Calculated properties

[DFT (PBE)] CoPdO2 delafossite, -1.5% uniaxial strain parallel to [1-100] (remark: doubtful): density of states within about 0.2 eV of the Fermi level = 0.192 states/eV per atom
[vdW-DF-C09] RuOS (space group Cmmm, orthorhombic): density of states within about 0.2 eV of the Fermi level = 0.638 states/eV per atom
[MACE-MPA-0 (machine-learned potential)] CrMnPGe (space group Cm) (remark: doubtful: it relaxed to a cell whose proportions differ from the given one's by over 8%): volume = 13.0 Å³/atom
[SevenNet-l3i5+D3(BJ) (machine-learned potential)] AlScLa2S6 (space group P4/mmm, tetragonal): formation energy = -1.76 eV/atom
[DFT (PBE)] LuNiFeO4 (space group R3m): net magnetic moment = 0.70 μB/atom
[PBE+D3(BJ)] β′-ZnAg (space group Pm-3m, cubic): volume = 15.3 Å³/atom; vs experiment: volume = 15.72 Å³/atom (diffraction)
[SevenNet-0 (machine-learned potential)] In5PAs4 (space group I-4), +2% biaxial strain in the (001) plane: energy relative to the unstrained cell = 4.136 meV/atom, mean in-plane stress, positive in tension = 1.105 GPa
[DFT-LDA] Sr2ScTaO6 (space group P4/mmm), +1.8% shear strain between [110] and [001] (remark: doubtful): mean electron effective mass = 0.40 m_e
[rVV10] VOCl (space group Pmmn, orthorhombic), +2.25% (001) biaxial strain, out-of-plane dimension fixed: net magnetic moment = 0.67 μB/atom
[PET-OMAD-S+D3(BJ) (machine-learned potential)] ordered CdS0.2Se0.4Te0.4 (space group Imm2, orthorhombic): bulk modulus = 53 GPa
[MACE-MPA-0 (machine-learned potential)] RuCo2Si6 (space group Immm, orthorhombic) (remark: doubtful: it relaxed to a cell whose proportions differ from the given one's by over 8%): bulk modulus = 156 GPa
[DFT (PBE)] WZrC2 (space group R-3m, rhombohedral): density of states within about 0.2 eV of the Fermi level = 0.285 states/eV per atom, mean Fermi velocity = 5.993 10⁵ m/s
[PET-MAD-S 1.6 (machine-learned potential)] HgSrTe2 (space group R-3m, rhombohedral): elastic constant C11 = 42.87 GPa, elastic constant C12 = 51.90 GPa, elastic constant C13 = 29.84 GPa, elastic constant C33 = 59.80 GPa, elastic constant C44 = -1.64 GPa
[DFT (PBEsol)] ordered Hf0.125Ti0.875Si (space group Pmmm, orthorhombic): volume = 14.5 Å³/atom
[DFT (PBEsol)] Sn4Ge7Si (space group P3m1, trigonal), shear strain of +1.5% between the [0001] and [11-20] directions: computed band gap = 0.00 eV
[HSE06@PBE] ordered AlIn0.5Ga0.5S3 (space group R3, rhombohedral): computed band gap = 2.80 eV
[DFT (PBE)] ordered Mg0.5Cd0.5Te (space group P3m1, trigonal): mean electron effective mass = 0.11 m_e
[DFT (PBEsol)] ordered PbZr0.5Ti0.5O3 (space group Amm2, orthorhombic): longest distance from Pb to its first shell of neighbours = 2.979 Å
[r2SCAN meta-GGA] Nb2O2F3 (space group C2/c): volume = 12.9 Å³/atom; vs experiment: volume = 12.79 Å³/atom (296 K, diffraction)
[PBE+D3(BJ)] PtTiS4 (space group P2/m, monoclinic) (remark: without LO-TO splitting): highest zone-center phonon frequency = 340 cm-1
[HSEsol] TiZr2Pb3O9 (space group Cm, monoclinic): computed smallest direct gap = 4.110 eV
[DFT (PBE)] Lu5Cr2B2C5 (space group Cmmm): net magnetic moment = 0.00 μB/atom
[DFT (PBE)] K2HgAs (space group P63/mmc), +2% biaxial strain in the (10-10) plane: density of states within about 0.2 eV of the Fermi level = 0.470 states/eV per atom
[DFT (PBE)] ordered PtGe0.25Si0.75 (space group Pm, monoclinic): formation energy = -0.61 eV/atom